First-principles data

Ta2O5 in Pmmn, (010) surface plane, 13.0 Å slab / vdW-DF-C09 / theoretical minimum direct band gap 1.889 eV [experimental value: bulk Ta2O5 (Amm2): band gap 4.0 eV (powder, diffuse reflectance)]
Ga3Al3AsSb5 in P1, neutral point defect As_Sb (site 3 of 5), 24-atom cell, chemical potentials of the pure elements / r2SCAN+D3(BJ)-ATM / formation energy E_f -0.55 eV
ordered Cd0.5Hg0.5S0.5Te0.5 in P3m1, (11-20) surface plane, 4.4 Å slab / DFT (PBEsol) / average nearest-neighbor distance 2.524 Å / slab thickness between the outermost nuclei 3.087 Å / separation of the closest pair of atoms 2.447 Å
ordered AlP0.75As0.25 in R3m, (11-20) surface plane, 5.9 Å slab / hybrid DFT (HSE06) / theoretical minimum direct band gap 0.958 eV
Mg2AgZn in Fm-3m, (110) surface plane, 11.7 Å slab / PET-OMat-S (machine-learned potential) / surface energy σ 0.70 J/m^2
HfZrCN in P3m1 / DFT (PBE) / DOS near EF (about ±0.4 eV) 0.310 states/eV per atom
ordered W0.5Mo0.5Te2 in P-6m2, neutral point defect Te_Mo, 24-atom host supercell / rev-vdW-DF2 / average outward relaxation of the first-neighbor shell around the defect 0.288 Å / maximum host-atom displacement 0.662 Å
CoNi3Si8 in Cmmm, neutral point defect Vac_Si (next to 2 Co, 2 Ni and 6 Si), 24-atom host supercell / DFT (PBEsol) / average outward relaxation of the first-neighbor shell around the defect -0.007 Å / maximum host-atom displacement 0.063 Å
ordered MgSe0.4Te0.6 in C2/m, (100) surface plane, 18.3 Å slab / PBE0@PBE / conduction band minimum below the vacuum level 3.45 eV
OsRuB4 in Pmm2, (110) surface plane, 4.9 Å slab / DFT (r2SCAN) / DOS near EF (about ±0.2 eV) 0.377 states/eV per atom
HfVO4 in Cmmm, (100) surface, 6.5 Å film / DFT (PBE) / magnetic moment per atom 0.17 Bohr magnetons per atom
hexagonal CdSe / PBE+D4 / theoretical largest gap near EF 0.655 eV / theoretical ε(lowest unoccupied) − ε(highest occupied) 0.655 eV [experimental value: band gap 1.74 eV (300 K)]